PBEsol predicts that Ca2ZrRuO6 (I4/m) (at 1.5 GPa) has a net magnetic moment μ of 0.2 Bohr magnetons per atom.
PET-OMat-S (machine-learned potential) predicts that a 2D form of VCl3 (+1.5% biaxial strain in its plane) has a strain energy per atom of 1.970 meV atom⁻¹ and an average in-plane stress (tensile positive) of 0.529 N/m.
revPBE+D3(BJ) gives Cd4Au (Ccce, No. 68) a volume of 22 A^3/atom.
mBJ predicts that GaInO3 (C2/m, No. 12) (remark: doubtful) has a hole effective mass (harmonic mean over directions) of 2.518 m₀.
PBE gives AlPO4 (P3121, No. 152) (on the lattice of AlAsO4) a calculated Eg (direct) of 5.468 eV.
MACE-MPA-0 (machine-learned potential) predicts that V3Ga3N8 (P-6, No. 174) has a volume of 13 A^3/atom.
r2SCAN gives ZrSiC2 (R3m, No. 160) a formation energy of -0.1 eV atom⁻¹.
PBEsol predicts that Ta2O5 (Pmmn) (-1% biaxial strain in the (100) plane) has a longest center-to-vertex distance in the Ta coordination polyhedron of 2.179 Å and a lattice strain Δd/d0 of the (100) planes of 0.708 %.
PBEsol gives TiO2-II (Pbcn) (+2% uniaxial strain along [010]) (remark: doubtful) a me* of 1.94 m₀. Experimentally, unstrained TiO2 (anatase, I41/amd) has an electron mass of 1 m_e (single crystal).
PBE gives NbAl (Cmmm) a S-wave velocity of the polycrystalline material of 3.443 km/s and a Debye temperature from elastic constants of 446.4 K.
LDA predicts that TiSeTe (P-6m2, No. 187) has a volume of 22 A^3/atom.
PBEsol gives ordered Mo0.25W0.75 (Fm-3m, No. 225) (-2% biaxial strain in the (001) plane) a calculated energy band gap of 0.0 eV.
PET-MAD-S 1.6 (machine-learned potential) gives ordered Y3Al0.5Ga0.5C (Fm-3m, No. 225) a formation energy of -0.6 eV atom⁻¹.
PBE+D4 gives a sheet of AgGaSSe (remark: doubtful) a WF of 5.4 eV.
r2SCAN predicts that Hf2BiNaO6 (P4mm, No. 99) has a me* of 0.96 m₀.
PET-OMat-S (machine-learned potential) gives tetragonal WSi2 (+2% uniaxial strain along [001], other dimensions held) a strain energy per atom of 7.656 meV atom⁻¹ and a longitudinal stress in uniaxial tension (+) or compression (−) of 8.776 GPa.
rev-vdW-DF2 gives GeO (Cmc21, No. 36) (at 4 GPa) a lattice parameter along the a axis of 4.413 Å, a b of 4.626 Å, a c lattice constant of 10.60 Å, a density of 5.441 g/cc, an average nearest-neighbour interatomic distance of 1.957 Å and a shortest center-to-vertex distance in the O coordination polyhedron of 1.956 Å.
optB88-vdW gives ordered PdSe1.5S0.5 (P21, No. 4) (-1.5% biaxial strain in the (001) plane) (remark: doubtful) a density of states N(E) averaged over approximately EF ± 0.4 eV of 0.182 states/eV per atom.
rVV10 predicts that α-GeSe (Pnma, No. 62) (remark: without LO-TO splitting) has a highest phonon wavenumber at q = 0 (without LO–TO splitting) of 209 1/cm. As measured, GeSe (gamma, hexagonal layered, P63mc) has a highest zone-centre phonon of 269 cm⁻¹ (Raman spectroscopy).
PBE gives Sn8CuAu (C222, No. 21) (+1% biaxial strain in the (001) plane) (remark: doubtful) a lattice strain Δd/d0 of the (001) planes of -0.724 %.
r2SCAN predicts that MgZnO2 (Pmc21) (+2% uniaxial strain along [100]) has a total (electronic + ionic) dielectric constant of 7.
PBEsol predicts that SnCu2Ag (R-3m, No. 166) (at 4.5 GPa) has a volume of 15 A^3/atom.
SevenNet-l3i5+D3(BJ) (machine-learned potential) gives NbTaMgO6 (P-421m, No. 113) (-3% biaxial strain in the (100) plane) a volume of 11 A^3/atom.
r2SCAN+SOC gives 6H-GeC (started as P63mc (form 1)) a relative total energy (P3m1 phase taken as zero) of -0.90 meV atom⁻¹.
PBEsol gives NiCoFe (Imm2, No. 44) (+1% uniaxial strain along [100]) a net magnetic moment μ of 1.6 Bohr magnetons per atom. In experiments on unstrained Fe0.333Co0.333Ni0.333 (alloy, Fm-3m), the saturation moment per atom is 1.702 μB (5 K, SQUID magnetometry).
PBEsol predicts that NbTaCN (P4/mmm, No. 123) (+2.4% biaxial strain in the (100) plane) has a volume of 11 A^3/atom.
PET-MAD-S 1.6 (machine-learned potential) predicts that Co6WTa (P-6m2, No. 187) (+2.4% uniaxial strain along [11-20], other dimensions held) has a strain energy per atom of 8.485 meV atom⁻¹ and a longitudinal stress in uniaxial tension (+) or compression (−) of 9.615 GPa.
HSE06 gives ZrCdAu6Se6 (R3, No. 146) (+1.5% biaxial strain in the (0001) plane) (remark: doubtful: the step to a band edge, which was taken from another method's bands, may not hold here) a calculated energy band gap of 1.1 eV.
BLYP+D3(BJ) gives α-MgCl2 (R-3m, No. 166) (at 4 GPa) a volume of 20 A^3/atom. When MgCl2 (R-3m) at ambient pressure is measured, the volume is 21.88 Å³/atom (diffraction).
PBE+D3(BJ) gives MoHfS4 (C2/m, No. 12) a formation energy of -1.1 eV atom⁻¹.
rev-vdW-DF2 gives AlBP2 (P-62m) (remark: doubtful) a density of states N(E) averaged over approximately EF ± 0.4 eV of 0.085 states/eV per atom.
MACE-MPA-0 (machine-learned potential) predicts that AgCo (R-3m, No. 166) has a volume of 15 A^3/atom.